| crystal | symmetry | case | measured | theory | remark | result |
|---|---|---|---|---|---|---|
| Cd₂Zn₂Se₃Te | P3m1 | neutral zinc vacancy (V_Zn) (next to 1 Se and 3 Te), calculated in a cell of 32 atoms | - | PBE | - | computed largest energy gap near the Fermi level 0.600 eV; computed E_gap (HOMO-LUMO) 0.000 eV |
| In₂S₃ | P6₁ | gallium-for-indium substitution (Ga_In) (5-fold site), 1 in every 12 substituted | undoped In2S3 (I41/amd): band gap 2.12 eV (powder, optical characterisation) | HSE06@PBE | - | computed largest energy gap near the Fermi level 2.655 eV; computed E_gap (HOMO-LUMO) 2.655 eV |
| CuLa₃GeSe₇ | P6₃ | antimony-for-selenium substitution (Sb_Se) (site 1 of 3), 1 in every 14 substituted | undoped CuLa3GeSe7 (hexagonal, P63): band gap 2.0 eV (approximate value) | HSE06 | - | computed largest energy gap near the Fermi level 1.340 eV; computed E_gap (HOMO-LUMO) 0.000 eV; total spin moment per cell 1 μ_B; largest single-site spin moment (m_max) 0.309 μ_B |
| WS₂ | P6₃/mmc | - | band gap 1.35 eV (2H) | PBEsol | - | computed largest energy gap near the Fermi level 0.827 eV; computed E_gap (HOMO-LUMO) 0.827 eV |
| BiSbTe₃ | - | cadmium-for-antimony substitution (Cd_Sb) in a sheet, 1 in every 4 substituted | - | BLYP | - | computed largest energy gap near the Fermi level 0.982 eV; computed E_gap (HOMO-LUMO) 0.000 eV |
| NaCs₂Cl₃ | P3̄m1 | neutral chlorine vacancy (V_Cl) (3-fold site), calculated in a cell of 24 atoms | - | PBE | doubtful: the moment doesn't fit the electron count, so bands are partly filled on this k-mesh | computed largest energy gap near the Fermi level 4.115 eV; computed E_gap (HOMO-LUMO) 0.000 eV |
| ordered Ge₀.₅Si₀.₅O₂ | P2₁ | - | - | PBEsol+D3(BJ) | - | computed largest energy gap near the Fermi level 4.103 eV; computed E_gap (HOMO-LUMO) 4.103 eV |
| Cd₂MgSSe₂ | Imm2 | at a (001) biaxial strain of -1.2%, indices referred to the ordered structure's axes | - | LDA | - | computed largest energy gap near the Fermi level 0.911 eV; computed E_gap (HOMO-LUMO) 0.911 eV |
| GeSi7 | Amm2 | neutral H interstitial, 32-atom cell | - | PBE | - | computed largest energy gap near the Fermi level 0.338 eV; computed E_gap (HOMO-LUMO) 0.000 eV |
| AlScCu₂O₄ | P2/m | cadmium-for-copper substitution (Cd_Cu) (4-fold site), 25% Cd substitution | - | PBEsol | - | computed largest energy gap near the Fermi level 1.351 eV; computed E_gap (HOMO-LUMO) 0.000 eV |
| Zn3S2Se | P3m1 | neutral Se vacancy, 24-atom cell | - | HSE06@PBE | - | computed largest energy gap near the Fermi level 1.917 eV; computed E_gap (HOMO-LUMO) 1.917 eV |
| BiSbSeTe2 | - | neutral Sb vacancy in a sheet, 35-atom cell | - | PBE+D3(BJ) | - | computed largest energy gap near the Fermi level 0.879 eV; computed E_gap (HOMO-LUMO) 0.000 eV |